Cr3Si-type Nb3Sb | CHGNet 0.3.0 (machine-learned potential) | volume: 18.9 Å³ per atom [experiment: volume = 18.24 Å³/atom (diffraction)]
tetragonal Al3PAs2 [I-4m2, No. 119], uniaxial [001] strain of +1.2% | SCAN | volume: 22.1 Å³ per atom